First-principles data

Calculations on AlGaCu₂Se₄ (I-42m) with MACE-MPA-0 (machine-learned potential) yield an atomic volume of 22.4 Å³ per atom.
Calculations on inverse Heusler GaCoFe₂ with AM05 yield an atomic volume of 11.2 Å³ per atom. Experimentally, GaCoFe2 (Fm-3m) has a volume of 11.99 Å³/atom (diffraction).
With HSE06, we obtain for Cu₃N (Pm-3m) (ε_[111] = -1.5%, uniaxial) an atomic volume of 13.9 Å³ per atom. Experimentally, unstrained Cu3N (Pm-3m) has a volume of 13.87 Å³/atom (diffraction).
With LDA, we obtain for CdBeGeO₄ (I-4) an atomic volume of 11.8 Å³ per atom.
With optB88-vdW, we obtain for Zn₄SrSi₃ (P4/mmm) an atomic volume of 18.6 Å³ per atom.
With r2SCAN, we obtain for TaNb₂ (C2/m) (ε_[100] = +0.5%, uniaxial) an atomic volume of 18.0 Å³ per atom.
With PET-MAD-S 1.6 (machine-learned potential), we obtain for Mg4ZnO5 (R-3m) (at 12 GPa) an atomic volume of 8.8 Å³ per atom.
With LDA, we obtain for Li5AgCu4 (Cmmm) an atomic volume of 12.6 Å³ per atom.
Calculations on Al₂MnSi (P6₃/mmc) with SevenNet-l3i5 (machine-learned potential) yield an atomic volume of 13.5 Å³ per atom.
Calculations on hexagonal MnCoGe (P63/mmc) (-3% uniaxial strain along [11-20]) with r2SCAN yield an atomic volume of 12.6 Å³ per atom.
With PBEsol, we obtain for GaZn₂AgS₄ (I-42m) an atomic volume of 20.1 Å³ per atom.
Calculations on SnNiAg₂ (P4/mmm) with MS-B86bl yield an atomic volume of 16.4 Å³ per atom.
With r2SCAN, we obtain for IrCaAs (P-6m2) an atomic volume of 21.2 Å³ per atom.
With r2SCAN+D3(BJ)-ATM, we obtain for Si₅C₃ (R3m) an atomic volume of 12.3 Å³ per atom.
With r2SCAN+SOC, we obtain for Hf4GaPC2 (P-6m2) an atomic volume of 15.7 Å³ per atom.
With LDA, we obtain for PtSnGe (F-43m) an atomic volume of 19.8 Å³ per atom.
Calculations on ZrSnGe₂O₇ (C2) with MACE-MPA-0 (machine-learned potential) yield an atomic volume of 14.2 Å³ per atom.
Calculations on CN₆O (Pnma) (pressure: 2 GPa) with r2SCAN+D3(BJ) yield an atomic volume of 11.7 Å³ per atom. Experimentally, CN6O (Pnma) at ambient pressure has a volume of 13.58 Å³/atom (150 K, diffraction).
With HSE06, we obtain for BaCuSn3 (I4mm) (-0.5% biaxial strain in the (100) plane) an atomic volume of 27.3 Å³ per atom.
Calculations on Mg₂Ca₂Sr₂SbAsP₂ (Cm) with SOGGA yield an atomic volume of 25.8 Å³ per atom.
Calculations on PbSrO₃ (I4/mcm) with MACE-MPA-0 (machine-learned potential) yield an atomic volume of 15.3 Å³ per atom. In the lab, PbSrO3 (Pnma) shows a volume of 14.54 Å³/atom (diffraction).
Calculations on Rb₃BAs₂ (C2/c) (pressure: 3 GPa) with PBEsol0 yield an atomic volume of 29.6 Å³ per atom. Experimentally, Rb3BAs2 (C2/c) at ambient pressure has a volume of 34.62 Å³/atom (diffraction).
Calculations on AgPd₂V (P4/mmm) with mBEEF yield an atomic volume of 14.9 Å³ per atom.
With r2SCAN+D3(BJ)-ATM, we obtain for Ca₂SiO₄ (P2₁/m) an atomic volume of 13.0 Å³ per atom. Measurements on Ca2SiO4 (P21/c) find a volume of 12.32 Å³/atom (diffraction).
With PBEsol, we obtain for CuCd₂Ti₆ (Fmmm) an atomic volume of 16.7 Å³ per atom.
With MACE-MPA-0 (machine-learned potential), we obtain for Hf4TaW3Si4 (I-42m) (-1.5% biaxial strain in the (001) plane) an atomic volume of 16.8 Å³ per atom.
With LDA, we obtain for AuLa₂LiO₂Se₂ (P-4m2) (+2.4% (001) biaxial strain) an atomic volume of 18.4 Å³ per atom.
With r2SCAN+D3(BJ)-ATM, we obtain for Mg2PtGaO6 (R3) an atomic volume of 10.1 Å³ per atom.
With PET-OMat-S (machine-learned potential), we obtain for SbGa₃P₄ (P3m1) an atomic volume of 23.2 Å³ per atom.
With r2SCAN, we obtain for ordered Hf₀.₅Zr₀.₅O₂ (C2/m) an atomic volume of 14.2 Å³ per atom.
With LDA, we obtain for RhTa (P4/nmm) an atomic volume of 15.4 Å³ per atom.
Calculations on Sn₂HgMgP₄ (I-4) (ε_[001] = -1.6%, uniaxial) with MACE-MPA-0 (machine-learned potential) yield an atomic volume of 25.5 Å³ per atom.